Calculated properties

Cu2NiO3 (Pmmn) was studied in r2SCAN+U, where its formation energy equals -0.92 eV/atom.

Within r2SCAN+rVV10, ordered CdTe0.25Se0.75 (P-43m) is found to have a formation energy of -0.66 eV/atom.

Within r2SCAN+rVV10, AgSTl (Pnma) is found to have a formation energy of -0.28 eV/atom. Experiment gives it a formation enthalpy of -72.91 kJ/mol (298 K, EMF).

Ca3BiMn4O12 (Pm) was studied in DFT-r2SCAN, where its formation energy equals -2.39 eV/atom.

Within DFT-r2SCAN, Ca3Se4Sn (R-3m) is found to have a formation energy of -1.82 eV/atom.

AlCrMgO4 spinel (Imma) was studied in r2SCAN+U, where its formation energy equals -2.98 eV/atom.

Within r2SCAN+rVV10, Ba2CeO6Pb (R-3) is found to have a formation energy of -2.76 eV/atom.

(CH3NH3)2HgCl4 (Cmce) was studied in HSE06+D3, where its formation energy equals -0.54 eV/atom.

Within r2SCAN0, K3Lu(PO4)2 (P-3) is found to have a formation energy of -2.85 eV/atom.

Li5Ni3O10Ti2 (P-1) was studied in r2SCAN+U, where its formation energy equals -2.26 eV/atom.

Within DFT-r2SCAN, AcHg2O (P4/nmm) is found to have a formation energy of -1.72 eV/atom.

L21 Ag2InTm was studied in DFT-r2SCAN, where its formation energy equals -0.40 eV/atom.

Within DFT-HSE06, Cd3O8V2 (Cmce) is found to have a formation energy of -1.87 eV/atom.

Within r2SCANh, MgHgGe2P4 (I-4) is found to have a formation energy of -0.22 eV/atom.

As3RbSn3 (Pnma) was studied in r2SCAN+rVV10, where its formation energy equals -0.33 eV/atom.

CaO8V2Zr (I-4m2) was studied in DFT-HSE06, where its formation energy equals -2.92 eV/atom.

Within DFT-r2SCAN, Ge4LaRh6 (P-6m2) is found to have a formation energy of -0.79 eV/atom.

ordered Ga0.5Al1.5O3 (P-1) was studied in DFT-r2SCAN, where its formation energy equals -2.99 eV/atom.

Sr2SnBi2 (Cmc21) was studied in r2SCAN+rVV10, where its formation energy equals -0.77 eV/atom.

Within r2SCAN+rVV10, PbSeSnTe (R3m) is found to have a formation energy of -0.46 eV/atom.

Within DFT-PBEsol, As2OSr4 (I4/mmm) is found to have a formation energy of -1.65 eV/atom.

Within r2SCAN+U, BaCu3O4 (Cmmm) is found to have a formation energy of -1.35 eV/atom.

Dy2O4Sr (Pnma) was studied in DFT-r2SCAN, where its formation energy equals -3.65 eV/atom.

BiBr2NdO2 (P4mm) was studied in DFT-r2SCAN, where its formation energy equals -2.21 eV/atom.